First-principles data

| Formula | Symmetry | Case | experimental value | Method | Remark | Result |
|---|---|---|---|---|---|---|
| TiReS₂Te₂ | P-6m2, No. 187 | - | - | MS2 | - | electronic DOS in a window of about ±0.2 eV centered on the Fermi energy 0.654 states/eV per atom; spin polarisation in the vicinity of the Fermi level 34.34 %; largest on-site spin moment 0.466 μ_B |
| WMoReS₆ | - | nanosheet, uniaxially strained in-plane by +1.2%, normal to a shortest lattice vector | - | PET-OMat-S (machine-learned potential) | - | E_strain 1.650 meV atom⁻¹; 2D uniaxial stress σ (positive in tension) 1.468 N/m |
| ordered Ga₀.₇₅Al₀.₂₅N | P3m1, No. 156 | -0.8% [0001] uniaxial strain | - | PBEsol | - | lattice parameter a 3.169 Å; c-axis lattice parameter 10.20 Å; density ρ 5.471 g/cm^3; mean nearest-neighbour (NN) spacing 1.922 Å; minimum first-shell distance around Ga 1.935 Å; longest Ga–neighbour distance in the first coordination sphere 1.952 Å |
| In₃AsSb₂ | Imm2, No. 44 | - | - | PBE+D3(BJ) | - | E_f -0.09 eV/atom |
| FeRhPdNi | Pmmm, No. 47 | - | - | PBEsol | - | lowest optical phonon frequency at Γ (imaginary shown as negative) 143.9 cm⁻¹ |
| InSc3O6 | Cm | - | - | MACE-MPA-0 (machine-learned potential) | without LO-TO splitting | top zone-centre optical mode 630 cm⁻¹ |
| TiTaO₄ | P-4m2, No. 115 | - | - | MACE-MPA-0 (machine-learned potential) | - | V/N 10.5 Å^3/atom |
| Ge2ZrTiO6 | I4mm | - | - | PBE | - | theoretical minimum direct energy gap 2.617 eV |
| YGaN₂ | P-4m2, No. 115 | - | - | PBE | - | directionally averaged hole effective mass (harmonic mean) 1.448 m0 |
| ScBN₂ | P-3m1, No. 164 | with the lattice vectors of AlBN₂ | - | PBE | doubtful | electronic DOS in a window of about ±0.2 eV centered on the Fermi energy 0.506 states/eV per atom |
| Sb₂STe₂ | - | nanosheet, biaxial strain ε_∥ = -2.4% | - | PBE0@PBE | - | theoretical bandgap 2.12 eV |
| Al2PAs | Cm | - | - | PBE0 | - | theoretical minimum direct energy gap 3.138 eV |
| TiTaSi₂ | P-6m2, No. 187 | - | - | MACE-MPA-0 (machine-learned potential) | - | E_f -0.34 eV/atom |
| ordered Hf₀.₇₅Ti₀.₂₅N | Pm-3m, No. 221 | (111) biaxial strain, ε = -1% | - | PBEsol | - | V/N 10.8 Å^3/atom |
| LaYAl2O6 | R32 | +1.6% biaxial strain in the (0001) plane, other dimensions held | - | PBEsol | - | E_strain 8.132 meV atom⁻¹; average in-plane stress (σ_xx + σ_yy)/2 (tensile > 0) 7.638 GPa |
| CsPbClBr₂ | P4/mmm, No. 123 | at p = 2 GPa | CsPbClBr2 (alloy, Pnma) at ambient pressure: band gap 2.59 eV | TPSS | - | theoretical minimum direct energy gap 1.602 eV |
| Ti₃Ni₅ | Im-3m, No. 229 | - | - | PBEsol | - | E_f -0.32 eV/atom |
| anti-CdI2-type Ti₂O | P-3m1, No. 164 | - | - | LAK | - | V/N 12.5 Å^3/atom |
| GeSi₂ | C2/c, No. 15 | - | - | PBE | - | lattice parameter a 11.75 Å; b-axis lattice constant 6.787 Å; c-axis lattice parameter 7.569 Å; density ρ 3.314 g/cm^3; mean nearest-neighbour (NN) spacing 2.380 Å; conventional-cell β 121.2 degrees |
| Rb₄GaTaF₁₂ | P-3m1, No. 164 | - | - | PBEsol | - | bulk modulus B 14 GPa |
| ordered Zr₀.₅Ti₀.₅O₂ | Cm, No. 8 | -0.8% [010] uniaxial strain | - | rigid-ion Morse (force field) | - | V/N 13.7 Å^3/atom |
| KNaH4N2 | Pm | - | - | LDA | - | electron effective mass m* 0.40 m0 |
| Ga₄BiAs₂Sb | Pmm2, No. 25 | - | - | r2SCAN | - | lowest optical phonon frequency at Γ (imaginary shown as negative) 45.18 cm⁻¹ |
| Li₆CSe | P-6m2, No. 187 | - | - | SCAN | - | electronic DOS in a window of about ±0.2 eV centered on the Fermi energy 0.083 states/eV per atom |
| Ti₂CrPt | Fm-3m, No. 225 | with the lattice vectors of Ti₂MoPt | - | PET-OMat-S (machine-learned potential) | - | VRH shear modulus G 64.11 GPa; Young's modulus E in the Hill approximation 167.2 GPa; C11 237.5 GPa; C12 94.05 GPa; C44 59.49 GPa; Poisson's ratio (Voigt–Reuss–Hill average) 0.304 |
| ordered Cd₀.₂₅Zn₀.₇₅S₀.₅Te₀.₅ | P-4m2, No. 115 | (001) biaxial strain, ε = +0.8% | - | LDA | - | E_strain 0.615 meV atom⁻¹; average in-plane stress (σ_xx + σ_yy)/2 (tensile > 0) 0.503 GPa |
| AgIn | P-6m2, No. 187 | +4.5% equibiaxial strain in (0001), other strain components zero | - | PBE | without LO-TO splitting | top zone-centre optical mode 118 cm⁻¹ |
| Mg₆CoNi₂ | P2, No. 3 | - | - | EAM (force field) | doubtful: it relaxed to a cell whose proportions differ from the given one's by over 8% | V/N 19.2 Å^3/atom |
| LaMnPO | P4/nmm, No. 129 | at p = 4 GPa | LaMnPO (P4/nmm) at ambient pressure: band gap 1.0 eV (295 K, infrared transmission); LaMnPO (ZrCuSiAs type tetragonal, P4/nmm) at ambient pressure: ordered moment 3.28 μB (powder, for Mn, neutron diffraction) | HSE06 | - | theoretical minimum direct energy gap 1.824 eV; largest on-site spin moment 3.914 μ_B |
| YFeTe₃ | Pm-3m, No. 221 | - | - | PBE | - | electronic DOS in a window of about ±0.2 eV centered on the Fermi energy 1.370 states/eV per atom; spin polarisation in the vicinity of the Fermi level -58.77 %; largest on-site spin moment 2.260 μ_B |
| Cd₂BeSe₃ | P3m1, No. 156 | - | - | PBEsol | - | E_f -0.53 eV/atom |
| BaCu₃V₄O₁₂ | R-3, No. 148 | - | - | r2SCAN | - | largest on-site spin moment 1.050 μ_B |